compound  space group  method  remark  formation energy [eV/atom]  measured
kyawthuite (BiSbO4)  C2/c  DFT (PBEsol)  -  -1.43  -
rock-salt CaS  Fm-3m  rVV10  -  -2.30  formation enthalpy -480 kJ/mol, or -2.5 eV/atom (298 K)
EuTiO3  Pm-3m  PBE0  -  -3.27  -
HfAu  P4/nmm  r2SCAN-L  -  -0.51  -
Heusler Ru2HfSn  -  optB88-vdW  -  -0.59  -
ErPt3  Pm-3m  DFT (PBEsol)  -  -1.07  formation enthalpy -374.4 kJ/mol (powder, direct synthesis calorimetry)
Rb2CO3  P21/c  r2SCAN0  -  -1.89  formation enthalpy -269.6 kcal/mol (298 K)
inverse spinel MgIn2S4  Imma  r2SCAN0  -  -1.11  -
CdI2-type CoBr2  -  BLYP  it relaxed far from the starting structure  -0.38  formation enthalpy -52.8 kcal/mol (298 K)
2-MnP4  -  SCAN  -  -0.34  -
ZnSeO3  Pbca  r2SCANh  -  -1.20  ZnSeO3 (α): formation enthalpy -636.8 kJ/mol (single crystal, 298.15 K, solution calorimetry)
half-Heusler ZrCoSb  F-43m  OFR2  -  -0.81  -